{"formula": "trigonal AlBGaP3", "sg": "P3m1", "xc": "HSE06@PBE", "computed band gap [eV]": 1.61}
{"formula": "trigonal Co-Cu-Al compound CoCuAl3", "sg": "P3m1", "xc": "r²SCAN", "resistivity times mean free path, ρλ (in the basal plane) [10⁻¹⁶ Ω m²]": 13.08, "resistivity times mean free path, ρλ (along c) [10⁻¹⁶ Ω m²]": 24.65, "Poisson's ratio (Hill average)": 0.220, "longitudinal speed of sound in a polycrystal [km/s]": 7.317, "transverse speed of sound in a polycrystal [km/s]": 4.382, "elastic Debye temperature [K]": 600.8}
{"formula": "hexagonal aluminum niobium carbide AlNbC2", "sg": "P-6m2", "xc": "r²SCAN", "density of states within about 0.2 eV of the Fermi level [states/eV per atom]": 0.119, "shear modulus (Hill average) [GPa]": 133.2, "Young's modulus (Hill average) [GPa]": 334.4, "elastic constant C11 [GPa]": 479.8, "elastic constant C12 [GPa]": 93.60, "elastic constant C13 [GPa]": 105.3}
{"formula": "trigonal Ti-Ru-Al compound TiRu3Al2", "sg": "P-3m1", "xc": "GGA-PBEsol", "elastic constant C33 [GPa]": 389.8, "elastic constant C44 [GPa]": 105.8, "Drude plasma energy (mean over directions) [eV]": 4.546, "Drude plasma energy (in the basal plane) [eV]": 4.703, "Drude plasma energy (along c) [eV]": 4.216, "resistivity times mean free path, ρλ (mean over directions) [10⁻¹⁶ Ω m²]": 10.52}
{"formula": "rock-salt SrS", "sg": "Fm-3m", "xc": "GGA-PBEsol", "volume [Å³ per atom]": 26.7, "measured": "volume 27.26 Å³/atom (diffraction)"}
{"formula": "β-MgPd3", "sg": "Pm-3m", "xc": "GGA-PBEsol", "Poisson's ratio (Hill average)": 0.357, "longitudinal speed of sound in a polycrystal [km/s]": 4.749, "transverse speed of sound in a polycrystal [km/s]": 2.239, "elastic Debye temperature [K]": 304.9}
{"formula": "rock-salt AsY", "sg": "Fm-3m", "xc": "GGA-PBEsol", "density of states within about 0.2 eV of the Fermi level [states/eV per atom]": 0.116, "Drude plasma energy (mean over directions) [eV]": 2.542, "resistivity times mean free path, ρλ (mean over directions) [10⁻¹⁶ Ω m²]": 55.46}
{"formula": "alpha-B2Mo", "case": "under 12 GPa", "xc": "GGA-PBEsol", "change in volume [%]": -3.435}
{"formula": "trigonal scandium yttrium gallium nitride ScYGaN3", "sg": "P3m1", "xc": "GGA-PBEsol", "long-wavelength refractive index (mean over directions)": 3.133}
{"formula": "tetragonal ordered Mg0.5Cd0.5Ag", "sg": "P4/mmm", "xc": "GGA-PBEsol", "remark": "doubtful: the cell and its end members may not have kept one structure", "energy of mixing from MgAg and CdAg in the Pm-3m structure [meV/atom]": -12.94}
{"formula": "trigonal BeCdSSe", "sg": "P3m1", "xc": "GGA-PBEsol", "computed smallest direct gap [eV]": 1.798}
{"formula": "chalcopyrite AgGaTe2", "xc": "GGA-PBEsol", "remark": "doubtful: the gap is so narrow that the bands may be inverted", "mean electron effective mass [electron masses]": 0.03}
{"formula": "tetragonal Ni-Ag-Ru compound NiAgRu2", "sg": "I4/mmm", "xc": "GGA-PBE", "density of states within about 0.2 eV of the Fermi level [states/eV per atom]": 1.253, "mean Fermi velocity [10⁵ m/s]": 3.519}
{"formula": "wurtzite BP", "xc": "HSE06@PBE", "computed smallest direct gap [eV]": 3.600, "measured": "BP (F-43m): smallest direct gap 4.25 eV (film, photo- and electroreflectance)"}
{"formula": "w-BN", "sg": "P63mc", "xc": "WC", "hole mass (harmonic mean over directions) [m_e]": 0.694}
{"formula": "CuAu-ordered GaP0.5As0.5", "case": "+1.5% biaxial strain parallel to (001)", "xc": "GGA-PBEsol", "transverse speed of sound in a polycrystal [km/s]": 3.161, "elastic Debye temperature [K]": 374.0}
{"formula": "rock-salt ClLi", "sg": "Fm-3m", "case": "-3% biaxial strain parallel to (110)", "xc": "PET-MAD-S 1.6 (machine-learned potential)", "energy relative to the unstrained cell [meV/atom]": 7.437, "mean in-plane stress, positive in tension [GPa]": -2.463}
{"formula": "CdSnS2", "sg": "P-4m2", "xc": "LDA", "mean electron effective mass [electron masses]": 0.34}
{"formula": "defect chalcopyrite HgGa2S4", "sg": "I-4", "xc": "LDA", "hole mass (harmonic mean over directions) [m_e]": 0.349}
{"formula": "tetragonal hafnium tin titanium nitride HfSnTiN3", "sg": "I4mm", "xc": "GGA-PBEsol", "density of states within about 0.2 eV of the Fermi level [states/eV per atom]": 0.361, "Drude plasma energy (mean over directions) [eV]": 6.125, "Drude plasma energy (in the basal plane) [eV]": 7.332, "Drude plasma energy (along c) [eV]": 2.239, "resistivity times mean free path, ρλ (mean over directions) [10⁻¹⁶ Ω m²]": 9.470, "resistivity times mean free path, ρλ (in the basal plane) [10⁻¹⁶ Ω m²]": 6.619}
{"formula": "bcc Ta", "xc": "GGA-PBEsol", "electrons' mean free path at 300 K [nm]": 3.691}
{"formula": "trigonal hafnium tungsten molybdenum carbide HfWMoC3", "sg": "P3m1", "xc": "r²SCAN", "formation energy [eV per atom]": -0.30}
{"formula": "galena (PbS)", "sg": "Fm-3m", "xc": "MS2", "volume [Å³ per atom]": 26.0, "measured": "volume 25.91 Å³/atom (150 K, diffraction)"}
{"formula": "orthorhombic ordered PdGe0.5Si0.5", "sg": "Pmm2", "xc": "MACE-MPA-0 (machine-learned potential)", "volume [Å³ per atom]": 15.0}